Calculated properties

Calculations on InTaS2 (space group P-6m2) with r2SCAN yield an atomic volume of 21 Å³/atom.
Calculations on tetragonal AgKSe (space group P4/nmm, tetragonal) with r2SCAN+rVV10 yield an atomic volume of 25 Å³/atom. As measured, AgKSe (P4/nmm) has a volume of 25.84 Å³/atom (diffraction).
Calculations on orthorhombic Pb₇Cu₈NiHo₈ (space group Fmm2, orthorhombic) with r2SCAN yield an atomic volume of 21 Å³/atom.
With PBE0, we obtain for monoclinic Al₂Lu₄O₉ an atomic volume of 13 Å³/atom.
With r2SCAN, we obtain for Nb16V15IO80 (space group Cm) an atomic volume of 16 Å³/atom.
Calculations on hexagonal Rh₆CaGe₄ (space group P-6m2, hexagonal) with r2SCAN yield an atomic volume of 15 Å³/atom.
Calculations on MgZr3N (space group Pmn21) with r2SCAN yield an atomic volume of 19 Å³/atom.
With r2SCAN, we obtain for Sc3AuN (space group Pm-3m) an atomic volume of 17 Å³/atom.
Calculations on tetragonal Co₅Ti₄Mg (space group P4/mmm, tetragonal) with r2SCAN+rVV10 yield an atomic volume of 13 Å³/atom.
Calculations on orthorhombic Ga₂Zn₃La₃ (space group Cmcm, orthorhombic) with r2SCAN+rVV10 yield an atomic volume of 23 Å³/atom.
Calculations on orthorhombic Sc₇SbS₅ (space group Cmcm, orthorhombic) with r2SCAN+rVV10 yield an atomic volume of 19 Å³/atom.
Calculations on orthorhombic Rh₄La₃P₄ (space group Immm, orthorhombic) with r2SCAN yield an atomic volume of 19 Å³/atom.
Calculations on monoclinic Zr₁₂Y₁₂ON₁₈ (space group C2/m, monoclinic) (NSP calculation) with r2SCAN yield an atomic volume of 15 Å³/atom.
Calculations on hexagonal BeTaB (space group P-6m2, hexagonal) with r2SCAN yield an atomic volume of 10 Å³/atom.
Calculations on orthorhombic ZnCa₂P₂ (space group Cmc2₁, orthorhombic) with r2SCAN+rVV10 yield an atomic volume of 22 Å³/atom.
With r2SCAN, we obtain for tetragonal InIr₂B₂ (space group I4/mmm, tetragonal) an atomic volume of 13 Å³/atom.